Calculated properties

Nb2In7C (space group P-3m1) by r2SCAN → spectral width of the hyperbolic region 0.00 eV, chroma C* 1, L* 92, CIELAB a* 0.00, CIELAB b* 1, minimum plasma energy over polarizations 3.44 eV
hexagonal PbS<sub>2</sub>Ta (space group P-6m2, hexagonal) by optB86b-vdW → volume per atom 20.5 Å^3/atom
tetragonal Nb<sub>2</sub>Sn (space group I4/mmm, tetragonal) by r2SCAN → volume per atom 19.2 Å^3/atom
triclinic B<sub>3</sub>KNa<sub>2</sub>O<sub>6</sub> (space group P1, triclinic) by r2SCAN → volume per atom 12.0 Å^3/atom
MgGeN2 (space group I-42d) by HSE06 → theoretical energy band gap 4.00 eV [observed: MgGeN2 (Pna21): band gap 4.28 eV (film, optical transmittance)]
monoclinic GePS (space group C2, monoclinic) by HSE06 → theoretical minimum direct band gap 2.72 eV
tetragonal Ag<sub>2</sub>CsSb<sub>2</sub> (space group I4/mmm, tetragonal) by r2SCAN → total magnetic moment per atom 0.00 μB/atom
cubic AlLi<sub>2</sub>Pt (space group F-43m, cubic) by r2SCAN → Drude plasma frequency calculated with r2SCAN 7.56 eV, r2SCAN resistivity of a square wire of width 8 nm at room temperature 20.1 μΩ cm, phonon-limited resistivity at 77 K from the Ziman formula (r2SCAN) 1.03 μΩ cm, phonon-limited (1/ρ)(dρ/dT) at room temperature from r2SCAN 0.39 % per K, Drude momentum relaxation time at room temperature calculated with r²SCAN 11.8 fs, resistivity ratio of the least conductive to the most conductive direction at the r2SCAN level 1
A15 GaNb<sub>3</sub> (space group Pm-3n, cubic) by r2SCAN → formation enthalpy -0.23 eV atom⁻¹
2H-S<sub>2</sub>Sn (space group P-3m1, trigonal) by r2SCAN+rVV10 → thermal-conductivity-weighted median phonon mean free path at room temperature from r2SCAN BTE calculations 65.4 nm, lattice contribution to the thermal conductivity at room temperature (directional average, single isotope per element, r2SCAN + BTE) 11.78 W/mK, four-phonon contribution to the total scattering rate of heat-carrying phonons at room temperature (BTE, r2SCAN) 4 %, κ<sub>lat</sub> along the highest-conductivity axis (T = 300 K, r2SCAN+rVV10) 16.2 W/mK
orthorhombic CClN (space group Pmmn, orthorhombic) by optB86b-vdW → total magnetic moment per atom 0.00 μB/atom
trigonal Cd<sub>2</sub>MgP<sub>2</sub> (space group P-3m1, trigonal) by r2SCAN → calculated density 5.02 g/cm3, E<sub>hull</sub> (compound itself excluded from the hull) 59 meV per atom, cohesive energy (E<sub>coh</sub>) 2.44 eV atom⁻¹